## VLi5Si2O8 (C2, no. 5)
r2SCAN+U results
V/N: 10.5 Å3/atom

## MgK4Cl6 (Im-3m, no. 229)
r2SCAN+rVV10 results
V/N: 30.8 Å3/atom

## Ag2Al2TeSe3 (C2)
r2SCAN+rVV10 results
V/N: 25.7 Å3/atom

## Zn3Ni2Zr (P6/mmm, no. 191)
r2SCAN results
V/N: 14.0 Å3/atom

## indium vanadate-I
r2SCAN results
V/N: 13.8 Å3/atom
measured: InVO4 (Cmcm): volume 13.53 Å³/atom (diffraction)

## Pb2K6O5 (P-1, no. 2)
r2SCAN results
V/N: 22.8 Å3/atom

## rubidium hexafluoronickelate(IV) (Rb2NiF6) (Fm-3m, no. 225)
r2SCAN results
V/N: 16.5 Å3/atom
measured: volume 16.83 Å³/atom (diffraction)

## Ni2YGe3 (I4/mmm, no. 139)
r2SCAN results
V/N: 16.3 Å3/atom

## Ni5Fe7 (Cmmm, no. 65)
r2SCAN results
V/N: 11.4 Å3/atom

## Pt2Ge (I4/mmm, no. 139)
r2SCAN results
V/N: 16.6 Å3/atom

## ordered Sr0.5Ca0.5Zn (Pmc21, no. 26)
r2SCAN+rVV10 results
V/N: 28.5 Å3/atom

## Th2C (R-3m, no. 166)
r2SCAN results
V/N: 24.9 Å3/atom

## LiAsO3 (R3c), no spin
HSE06 results
V/N: 8.4 Å3/atom
measured: LiAsO3 (R-3): volume 9.48 Å³/atom (diffraction)

## Zn3Y2 (Cmcm, no. 63)
PBEsol results
V/N: 20.6 Å3/atom

## IrNiScSi3 (I4/mmm, no. 139)
r2SCAN results
V/N: 15.0 Å3/atom

## CrNaK2F6 (Fm-3m, no. 225)
r2SCAN+U results
V/N: 14.0 Å3/atom
measured: volume 14.17 Å³/atom (293 K, diffraction)